Benchmark for Y2TeO6 (P212121)

Volume: calculated: HSE 13.13 Å³/atom; the learned potential PET-MAD, at its own relaxed structure and not DFT's 13.24 Å³/atom; r²SCAN 13.19 Å³/atom | lab: 13.08 Å³/atom (293 K, diffraction)